First-principles data

Task: estimate the DFT (PBEsol) result for matlockite (PbFCl) [P4/nmm] (at 6 GPa).
Answer: lowest optical phonon at the zone centre (negative if imaginary) 57.33 cm⁻¹, mean electronic relative permittivity 5.038, long-wavelength refractive index (mean over directions) 2.244 and birefringence (extraordinary less ordinary index) -0.137
In the lab, PbFCl (matlockite, P4/nmm) at ambient pressure shows a refractive index of 2.1 (at 589 nm).

Task: estimate the PBE+D3(BJ) result for Al4Te2SeS [P3m1] (-2% uniaxial strain along [1-100]).
Answer: hole mass (harmonic mean over directions) 0.309 m_e, energy relative to the unstrained cell 2.621 meV/atom and uniaxial stress, positive in tension -1.564 GPa

Task: estimate the DFT (PBEsol) result for MnTe (manganese telluride) [I-4m2] (at 1.5 GPa).
Answer: theoretical band gap 1.00 eV
Experiment gives MnTe (NiAs type, P63/mmc) at ambient pressure a band gap of 1.3 eV (bulk crystal).

Q: What does SevenNet-l3i5 (machine-learned potential) give for Ni3Cu3Sn2 [R-3m] (remark: without LO-TO splitting)?
A: The top optical phonon is 226 cm-1.

Q: What does PET-OMat-S (machine-learned potential) give for La2Sb [I4/mmm] (+2% biaxial strain in the (001) plane, other dimensions held)?
A: The energy relative to the unstrained cell is 7.950 meV/atom and the mean in-plane stress, positive in tension is 1.859 GPa.

Q: What does MS2 give for ordered CaSe0.25Te0.75 [P-4m2] (remark: doubtful: it includes the strain energy of another functional's geometry)?
A: The energy of formation is -1.56 eV/atom.

Task: estimate the HSE06 hybrid DFT result for cubic SrTiO3 [Pm-3m] (-4.5% biaxial strain in the (111) plane).
Answer: theoretical smallest direct gap 3.449 eV
In the lab, unstrained SrTiO3 (perovskite, Pm-3m) shows a smallest direct gap of 3.75 eV (ellipsometry).

Q: What does revTPSS give for PbGeSTe [R3m]?
A: The theoretical smallest direct gap is 0.546 eV.

Q: What does DFT-LDA give for a sheet of Ge2SeTe (+1% biaxial strain in its plane)?
A: The electron affinity is 3.92 eV.

Q: What does DFT (PBEsol) give for CdCuO2 [P21/m]?
A: The density is 6.771 g/cm³, the mean distance to the nearest neighbour is 1.972 Å, the lattice constant a is 3.616 Å, the β of the conventional cell is 90.78 ° and the mean distance from the Cu site to its 4 nearest neighbours is 1.944 Å.

Task: estimate the vdW-DF-cx result for Li4NaF5 [I4/mmm] (+3.38% shear strain between [001] and [100]).
Answer: mean electron mass 0.79 m_e

Q: What does PET-OMAD-S (machine-learned potential) give for 2H-gallium antimonide (-3% biaxial strain in the (10-10) plane, other dimensions held)?
A: The energy relative to the unstrained cell is 19.87 meV/atom and the mean in-plane stress, positive in tension is -4.004 GPa.